When chalcopyrite ZnSnAs2 [I-42d] is calculated with DFT-PBEsol, the K_0 is 61 GPa.
Experimentally, K (Im-3m) has a plasma energy of 3.84 eV (300 K, extrapolated from infrared, Drude fit from infrared). We ran PW91 on body-centered cubic K and found that its electronic density of states near the Fermi level (within about 0.2 eV) is 0.736 states/eV per atom, its average v_F is 8.356 10⁵ m/s, its free-carrier plasma energy averaged over all directions is 4.223 eV and its ρ_0λ averaged over transport directions is 21.82 10⁻¹⁶ Ω m².
We ran PET-MAD-S 1.6 (machine-learned potential) on ordered YSc0.5In0.5N2 [R-3m, #166] and found that its atomic volume is 13.3 Å³ per atom.
Measurements on AlF3 (R-3c) at ambient pressure find a density of 3.197 g/cm³ (293 K). Measurements on AlF3 (hexagonal, R-3c) at ambient pressure find a = 4.92 Å. We ran DFT-PBEsol on α-AlF3 [R-3c] (at 5 GPa) and found that its unit cell dimension a is 4.679 Å, its c is 12.56 Å, its mass density is 3.513 g cm⁻³, its average nearest-neighbor distance is 1.806 Å, its minimum first-shell coordination distance d_min of Al is 1.806 Å and its longest Al bond length in the first coordination shell is 1.806 Å.
We ran PBEsol+SOC on ordered AlAs0.5Sb0.5 [P-4m2, #115] and found that its orientationally averaged effective hole mass (harmonic average) is 0.164 m_e.
Experimentally, CdNi3N (Pm-3m) has a volume of 11.40 Å³/atom (diffraction). We ran AM05 on antiperovskite CdNi3N and found that its atomic volume is 10.9 Å³ per atom.
We ran SCAN on ordered Ge0.25Si0.75 [P3m1, #156] (-1% uniaxial strain parallel to [0001]) and found that its orientationally averaged effective hole mass (harmonic average) is 0.220 m_e, its energy difference ΔE with respect to the unstrained lattice is 1.412 meV atom⁻¹ and its axial stress under uniaxial loading (tensile positive) is -2.122 GPa.
We ran DFT-PBEsol on Al2RhTi [P3m1, #156] (lattice fixed to that of TiAgAl2) and found that its electronic density of states near the Fermi level (within about 0.2 eV) is 0.896 states/eV per atom, its average v_F is 2.563 10⁵ m/s, its free-carrier plasma energy averaged over all directions is 3.740 eV, its free-carrier plasma energy in the ab plane is 3.933 eV, its c-axis Drude plasma frequency is 3.320 eV and its ρ_0λ averaged over transport directions is 10.02 10⁻¹⁶ Ω m².
When MoTi2CN2 [I4/mmm, #139] is calculated with DFT (LDA), the ΔE_f is -1.40 eV atom⁻¹.
Experiment gives La2O3 (P-3m1) at ambient pressure a band gap of 5.34 eV (optical spectra). We ran GW (G0W0 from PBE) on A-La2O3 (at 10 GPa) and found that its computed band-gap energy is 5.23 eV.
We ran AM05 on HfBr2 [Fm-3m, #225] and found that its electronic density of states near the Fermi level (within about 0.2 eV) is 1.505 states/eV per atom.
We ran MACE-MPA-0 (machine-learned potential) on GaB2N2P [I-4m2, #119] (+1.2% (001) biaxial strain) and found that its energy difference ΔE with respect to the unstrained lattice is 1.415 meV atom⁻¹ and its avg. in-plane stress (+ = tension) is 1.932 GPa.
When ZrTiSi [R3m] is calculated with DFT-PBE, the atomic volume is 19.7 Å³ per atom.
When K7NaS4 [P-43m] is calculated with PET-OMAD-S (machine-learned potential), the atomic volume is 31.7 Å³ per atom.
In the lab, RuO2 (P42/mnm) shows a plasma energy of 3.16 eV (in the basal plane, for light polarised along a, at 10 K and at room temperature, from optical reflectivity, on a single crystal). In the lab, unstrained RuO2 (P42/mnm) shows a plasma energy of 5.22 eV (Drude term of Drude-Lorentz fit, bulk). We ran DFT-PBEsol on rutile-type RuO2 (+3% (001) biaxial strain) and found that its electronic density of states near the Fermi level (within about 0.2 eV) is 0.755 states/eV per atom, its free-carrier plasma energy averaged over all directions is 3.615 eV, its free-carrier plasma energy in the ab plane is 3.640 eV, its c-axis Drude plasma frequency is 3.563 eV, its ρ_0λ averaged over transport directions is 10.71 10⁻¹⁶ Ω m² and its bulk resistivity × MFP, basal plane is 11.02 10⁻¹⁶ Ω m².
We ran PET-OMAD-S (machine-learned potential) on Al3In [Pm-3m] and found that its ΔE_f is 0.13 eV atom⁻¹.